DFT results

According to HSE06, corrected for spin-orbit coupling, hexagonal MnPtGa (P63/mmc) has an energy of formation of -0.7 eV/atom.
According to rVV10, Cr3Si-type Mo3Al has an energy of formation of -0.2 eV/atom.
According to r2SCAN-L, chalcopyrite CuAlSe2 has an energy of formation of -0.7 eV/atom.
Measurements on LaS (Fm-3m) find a formation enthalpy of -456 kJ/mol, or -2.363 eV/atom (298 K). At the revPBE+D3 level, rock-salt LaS (Fm-3m) shows an energy of formation of -2.3 eV/atom.
According to rVV10, 3R-CuInO2 has an energy of formation of -1.3 eV/atom.
According to BLYP, perovskite YTiO3 (Pnma) has an energy of formation of -3.3 eV/atom.
Experimentally, PtPb (P63/mmc) has a formation enthalpy of -69 kJ/mol (give or take 0.034, by direct synthesis calorimetry). At the BLYP level, NiAs-type PtPb shows an energy of formation of -0.3 eV/atom.
When CdSb (Pbca) is measured, the formation enthalpy is -15.1 kJ/mol (298 K). At the r2SCAN+D4 level, orthorhombic cadmium antimonide CdSb (Pbca) shows an energy of formation of -0.1 eV/atom.
At the HSEsol level, cubic gallium vanadium sulfide GaV4S8 (F-43m) shows an energy of formation of -1.2 eV/atom.
At the BEEF-vdW level, orthorhombic Ba2InSbSe5 (Cmc21) shows an energy of formation of -1.2 eV/atom.
At the vdW-DF2 level, orthorhombic cobalt gallium oxide CoGa2O4 (Imma) shows an energy of formation of -1.7 eV/atom.
According to optB88-vdW, orthorhombic thallium mercury chloride TlHgCl3 (Pnma) has an energy of formation of -1.0 eV/atom.
According to B3LYP, thortveitite-type Mn2P2O7 has an energy of formation of -2.4 eV/atom.
According to rev-vdW-DF2, double perovskite Cs2NaFeCl6 has an energy of formation of -1.7 eV/atom.
At the RPBE level, C15 HoIr2 shows an energy of formation of -0.8 eV/atom.
As measured, CuBr (F-43m) has a formation enthalpy of -104.6 kJ/mol (sphalerite). According to optB86b-vdW, zinc-blende CuBr has an energy of formation of -0.2 eV/atom.
In the lab, Mn3O4 (I41/amd) shows a formation enthalpy of -1386.6 kJ/mol, or -2.053 eV/atom (298 K). According to PBE+U, Mn3O4 (I41/amd) has an energy of formation of -2.0 eV/atom.
Measurements on Ag8GeS6 (Pna21) find a formation enthalpy of -310 kJ/mol (298 K, EMF). According to optB86b-vdW, orthorhombic Ag8GeS6 (Pna21) (remark: it relaxed far from the starting structure) has an energy of formation of -0.1 eV/atom.
When TlBr (Pm-3m) is measured, the formation enthalpy is -173 kJ/mol (298 K). According to PET-OMATPES (a learned potential that was trained on r2SCAN), at its own relaxed structure and not DFT's, CsCl-type TlBr (Pm-3m) has an energy of formation of -1.0 eV/atom.
According to PBE+D3, defect chalcopyrite ZnGa2Se4 has an energy of formation of -0.6 eV/atom.
According to PBEsol, CuAu-type NbIr has an energy of formation of -0.5 eV/atom.
In experiments on MnCO3 (R-3c), the formation enthalpy is -882.8 kJ/mol (powder, 298 K, precipitated solid). At the RPBE level, rhodochrosite (MnCO3) shows an energy of formation of -1.3 eV/atom.
In the lab, TiH2 (Fm-3m) shows a formation enthalpy of -144.4 kJ/mol (powder, experimental value quoted from a compilation). According to LAK, delta-TiH2 (Fm-3m) has an energy of formation of -0.5 eV/atom.
In the lab, LiZnN (F-43m) shows a formation enthalpy of -137 kJ/mol (powder, high-temperature oxide melt drop solution calorimetry). At the MS2 level, cubic lithium zinc nitride LiZnN (F-43m) shows an energy of formation of -0.3 eV/atom.